Within r²SCAN, BaGe7As10P2 (space group P-1) is found to have a density of 5.024 g/cm³, a mean distance to the nearest neighbour of 2.448 Å, a lattice constant a of 8.219 Å, a lattice constant b of 8.259 Å, a lattice constant c of 8.273 Å and a mean distance from P to its 3 nearest neighbours of 2.403 Å. Within r²SCAN, stannite HgCu2GeTe4 (space group I-42m) is found to have a density of 6.591 g/cm³, a mean distance to the nearest neighbour of 2.613 Å, a lattice constant a of 6.187 Å, a lattice constant c of 11.99 Å and a mean distance from Te to its 4 nearest neighbours of 2.657 Å. When it is measured, the density is 6.743 g/cm³ (tetragonal, calculated from X-ray cell) and a = 6.114, c = 11.928 Å (stannite, 300 K). AlCr3Zn2Se8 (space group R-3m) was studied in HSE06, where its density equals 5.337 g/cm³, its mean distance to the nearest neighbour equals 2.488 Å, its lattice constant a equals 7.471 Å, its lattice constant c equals 18.26 Å and its mean distance from Zn to its 4 nearest neighbours equals 2.468 Å. Within HSE06+D3, Bi2TeSeS (space group C2/m) is found to have a density of 7.287 g/cm³, a mean distance to the nearest neighbour of 2.886 Å, a lattice constant a of 20.19 Å, a lattice constant b of 4.162 Å, a lattice constant c of 7.195 Å and a β of the conventional cell of 98.15 °. Zn2CaCs2Se2S2 (space group C2/m) was studied in HSE06, where its density equals 4.245 g/cm³, its mean distance to the nearest neighbour equals 2.736 Å, its lattice constant a equals 15.72 Å, its lattice constant b equals 4.151 Å, its lattice constant c equals 8.345 Å and its β of the conventional cell equals 108.9 °. Within r²SCAN, YCuMoWO8 (space group P1) is found to have a density of 6.072 g/cm³, a mean distance to the nearest neighbour of 1.868 Å, a lattice constant a of 4.987 Å, a lattice constant b of 6.021 Å, a lattice constant c of 6.029 Å and a mean distance from W to its 6 nearest neighbours of 1.963 Å. Within GGA-PBEsol, Pd3NiY4As4 (space group Pm) is found to have a density of 7.859 g/cm³, a mean distance to the nearest neighbour of 2.655 Å, a lattice constant a of 6.916 Å, a lattice constant b of 4.081 Å, a lattice constant c of 7.735 Å and a β of the conventional cell of 90.88 °. Within r2SCAN+rVV10, Hf2VSe4S2 (space group C2/m) is found to have a density of 6.373 g/cm³, a mean distance to the nearest neighbour of 2.504 Å, a lattice constant a of 6.239 Å, a lattice constant b of 10.88 Å, a lattice constant c of 6.048 Å and a β of the conventional cell of 91.18 °. Within r²SCAN, ordered AlAs0.4Sb0.6 (space group Cm) is found to have a density of 4.043 g/cm³, a mean distance to the nearest neighbour of 2.528 Å, a lattice constant a of 14.03 Å, a lattice constant b of 4.230 Å, a lattice constant c of 10.35 Å and a β of the conventional cell of 119.6 °. ZrCu3NaTe2S2 (space group Cmm2) was studied in HSE06, where its density equals 4.756 g/cm³, its mean distance to the nearest neighbour equals 2.499 Å, its lattice constant a equals 8.210 Å, its lattice constant b equals 8.979 Å, its lattice constant c equals 5.913 Å and its mean distance from Te to its 5 nearest neighbours equals 2.813 Å. Within r²SCAN, Sc3Sn4Si (space group P-6) is found to have a density of 5.789 g/cm³, a mean distance to the nearest neighbour of 2.813 Å, a lattice constant a of 7.328 Å, a lattice constant c of 3.934 Å, a mean distance from Si to its 2 nearest neighbours of 2.742 Å and a mean distance from Sn to its 2 nearest neighbours of 2.840 Å. Zr3Pb2SrF18 (space group Immm) was studied in r²SCAN, where its density equals 3.489 g/cm³, its mean distance to the nearest neighbour equals 2.070 Å, its lattice constant a equals 6.304 Å, its lattice constant b equals 8.918 Å, its lattice constant c equals 18.93 Å and its mean distance from Sr to its 6 nearest neighbours equals 2.424 Å. Within GGA-PBEsol, CuNpRbS3 (space group Cmcm) is found to have a density of 5.650 g/cm³, a mean distance to the nearest neighbour of 2.519 Å, a lattice constant a of 3.915 Å, a lattice constant b of 14.40 Å, a lattice constant c of 10.06 Å and a mean distance from Rb to its 13 nearest neighbours of 3.595 Å. Experimentally, it has a = 3.962, b = 14.372, c = 10.223 Å (100 K, diffraction, on the paper's own axes). Within r²SCAN, HgZn3Pd4La2 (space group C222) is found to have a density of 9.069 g/cm³, a mean distance to the nearest neighbour of 2.678 Å, a lattice constant a of 5.833 Å, a lattice constant b of 11.83 Å, a lattice constant c of 5.840 Å and a mean distance from Zn to its 8 nearest neighbours of 2.754 Å. Within GGA-PBEsol, Rb4ZnCdPbSn (space group Cm) is found to have a density of 4.439 g/cm³, a mean distance to the nearest neighbour of 3.241 Å, a lattice constant a of 8.468 Å, a lattice constant b of 11.31 Å, a lattice constant c of 6.607 Å and a β of the conventional cell of 90.94 °. Cd2Hg2SSe3 (space group Amm2) was studied in r²SCAN, where its density equals 6.543 g/cm³, its mean distance to the nearest neighbour equals 2.615 Å, its lattice constant a equals 4.321 Å, its lattice constant b equals 8.644 Å, its lattice constant c equals 12.16 Å and its mean distance from Cd to its 4 nearest neighbours equals 2.631 Å. Within r²SCAN, Zn2Mg3CdTe6 (space group Cm) is found to have a density of 4.647 g/cm³, a mean distance to the nearest neighbour of 2.725 Å, a lattice constant a of 23.46 Å, a lattice constant b of 4.478 Å, a lattice constant c of 7.358 Å and a β of the conventional cell of 90.03 °. HfZrTi2S4Se4 (space group C2/m) was studied in r2SCAN+D3(BJ), where its density equals 5.080 g/cm³, its mean distance to the nearest neighbour equals 2.549 Å, its lattice constant a equals 24.46 Å, its lattice constant b equals 3.595 Å, its lattice constant c equals 6.223 Å and its β of the conventional cell equals 104.7 °. Within HSE06, Mg3Se2S (space group Pm) is found to have a density of 2.912 g/cm³, a mean distance to the nearest neighbour of 2.503 Å, a lattice constant a of 7.186 Å, a lattice constant b of 4.146 Å, a lattice constant c of 10.35 Å and a β of the conventional cell of 103.4 °. Within r²SCAN, Sn2VNbS6Se2 (space group Cm) is found to have a density of 4.340 g/cm³, a mean distance to the nearest neighbour of 2.443 Å, a lattice constant a of 12.71 Å, a lattice constant b of 7.524 Å, a lattice constant c of 7.014 Å and a β of the conventional cell of 123.4 °. Mg3CdS3Se (space group Pmmm) was studied in r²SCAN, where its density equals 3.938 g/cm³, its mean distance to the nearest neighbour equals 2.639 Å, its lattice constant a equals 3.770 Å, its lattice constant b equals 5.344 Å, its lattice constant c equals 7.544 Å and its mean distance from Cd to its 6 nearest neighbours equals 2.696 Å. Within HSE06, CaPbBa2Se3S (space group P1) is found to have a density of 5.259 g/cm³, a mean distance to the nearest neighbour of 3.065 Å, a lattice constant a of 8.882 Å, a lattice constant b of 8.883 Å, a lattice constant c of 8.910 Å and a mean distance from Pb to its 6 nearest neighbours of 3.098 Å. FeCaO2Br (space group C2/m) was studied in r²SCAN, where its density equals 3.980 g/cm³, its mean distance to the nearest neighbour equals 2.212 Å, its lattice constant a equals 10.21 Å, its lattice constant b equals 3.856 Å, its lattice constant c equals 9.057 Å and its β of the conventional cell equals 103.3 °. Within GGA-PBEsol, Ga2CuZnEu (space group I2_12_12_1) is found to have a density of 7.780 g/cm³, a mean distance to the nearest neighbour of 2.588 Å, a lattice constant a of 5.903 Å, a lattice constant b of 5.911 Å, a lattice constant c of 20.57 Å and a mean distance from Cu to its 4 nearest neighbours of 2.460 Å.